DFT results

Compound & Symmetry & Case & expt. & Method & Remark & Result \\
\hline
Cd$_{3}$In & Pm$\bar{3}$m & - & - & PBE & - & density of states within about 0.2 eV of the Fermi level 0.333 states/eV per atom; mean Fermi velocity 14.66 10⁵ m/s \\
S$_{3}$SeSn$_{2}$ & Cm & Cm order with 42% unlike pairs & - & PBE+D3(BJ) & - & energy relative to the Cm order with 33% unlike pairs 0.250 meV/atom \\
HfO$_{8}$Si$_{2}$Sn & I$\bar{4}$m2 & - & - & PBE & - & static permittivity 12.4 \\
BiInTe3 & - & sheet & - & MACE-MPA-0 (machine-learned potential) & without LO-TO splitting & top optical phonon 155 cm-1 \\
AsGa$_{2}$Sb & Pmn2$_{1}$ & - & - & r2SCAN & - & density 5.429 g/cm³; mean distance to the nearest neighbour 2.500 Å; lattice constant a 4.182 Å; lattice constant b 8.367 Å; lattice constant c 5.876 Å; mean distance from the Sb site to its 4 nearest neighbours 2.634 Å \\
orthorhombic MgN$_{2}$Si & Pna2$_{1}$ & - & - & PBEsol & - & longest distance from Mg to its first shell of neighbours 2.122 Å \\
AlGa$_{2}$P$_{3}$ & P3m1 & +2.4% uniaxial strain along [1-100] & - & LDA & - & theoretical smallest direct gap 1.483 eV \\
rock salt ClRb & - & +1.5% biaxial strain in the (001) plane & unstrained ClRb (rocksalt, Fm-3m): band gap 8.2 eV (80 K, direct, Γ15(3/2)-Γ1 interband threshold, optical absorption) & LDA & - & theoretical band gap 4.47 eV \\
Ge$_{3}$N$_{8}$Si$_{3}$ & Pm & -1% uniaxial strain along [001] & - & PBEsol & - & mean electron mass 0.36 m_e \\
GaIn$_{3}$P$_{4}$ & P$\bar{4}$3m & - & In0.75Ga0.25P (P63mc): band gap 1.6 eV (nanostructure, 10 K, photoluminescence assigned to band-to-band emission) & WC & - & theoretical smallest direct gap 0.471 eV \\
HfZrTi2Si8 & Amm2 & -1% biaxial strain in the (001) plane & - & PET-OMat-S (machine-learned potential) & - & volume 15.3 Å³/atom \\
Mo$_{7}$W & Im$\bar{3}$m & - & - & PBEsol & doubtful & density of states within about 0.2 eV of the Fermi level 0.553 states/eV per atom \\
Cl$_{2}$Li$_{5}$PS$_{4}$ & Amm2 & - & - & PBE & - & volume 18.9 Å³/atom \\
β-N$_{4}$Sn$_{3}$ & - & -3% biaxial strain in the (0001) plane & - & PBE & - & energy relative to the unstrained cell 19.75 meV/atom; mean in-plane stress, positive in tension -6.144 GPa \\
CIY & - & ultrathin sheet, +1% uniaxial strain along a shortest lattice vector & - & PBE & - & lattice constant a 3.950 Å; lattice constant b 7.320 Å; mean distance to the nearest neighbour 2.261 Å; height between the outermost atoms 6.929 Å; shortest distance from C to its first shell of neighbours 1.327 Å; longest distance from C to its first shell of neighbours 1.327 Å \\
gamma′-Fe4C & Pm-3m & spins ferromagnetic & - & LDA & doubtful: it includes the strain energy of another functional's geometry & energy of formation 0.14 eV/atom \\
CaI$_{2}$ & Pnnm & -0.8% uniaxial strain along [010] & unstrained CaI2 (P-3m1): refractive index 1.8 (at 410 nm) & PBEsol & - & lowest optical phonon at the zone centre (negative if imaginary) 32.93 cm⁻¹; mean electronic relative permittivity 3.993; long-wavelength refractive index (mean over directions) 1.998 \\
O$_{3}$ScY & I4/mcm & - & - & HSE06 & - & theoretical smallest direct gap 4.576 eV \\
RuSbS & P21/c & +1.5% uniaxial strain along [010], other dimensions held & - & PBEsol & - & mean distance to the nearest neighbour 2.413 Å; shortest distance from Ru to its first shell of neighbours 2.316 Å; longest distance from Ru to its first shell of neighbours 2.777 Å \\
In2BP3 & P3m1 & - & - & PBEsol & - & volume 20.6 Å³/atom \\
C$_{5}$Hf$_{4}$W & R$\bar{3}$m & - & - & MACE-MPA-0 (machine-learned potential) & - & elastic constant C44 224.0 GPa; Poisson's ratio (Hill average) 0.233; longitudinal speed of sound in a polycrystal 6.645 km/s; transverse speed of sound in a polycrystal 3.922 km/s; elastic Debye temperature 564.4 K \\
Cl3 Co1 Na1 & Cmcm & +1.6% isotropic strain within the (001) plane & - & PBEsol & - & net moment 0.60 μB/atom \\
HfSiTa & Ima2 & - & - & PBEsol & - & energy of formation -0.69 eV/atom \\
CGe$_{8}$Sn$_{3}$ & Pm & - & - & revTPSS & - & density of states within about 0.4 eV of the Fermi level 0.156 states/eV per atom \\